Calculated properties

formula	space group	case	experiment	functional	result
CaLiP	P-62m, No. 189	-	-	HSE06@PBE	calculated E$_g$^dir 2.351 eV
Pt	Fm-3m	+2.4% biaxial strain in the (111) plane	unstrained Pt (Fm-3m): volume = 15.08 Å³/atom (diffraction)	MEAM (force field)	V/N 15.3 Å3/atom
CoTe	P6$_3$/mmc, No. 194	-	-	DFT-PBE	Fermi-level density of states 0.804 states/eV per atom; average Fermi velocity 3.614 10⁵ m/s
Br$_3$ClFeMg	-	2D sheet, +1% uniaxial strain in its plane, at right angles to a shortest lattice vector	-	DFT-PBEsol	E$_{vac}$ − E$_F$ 5.20 eV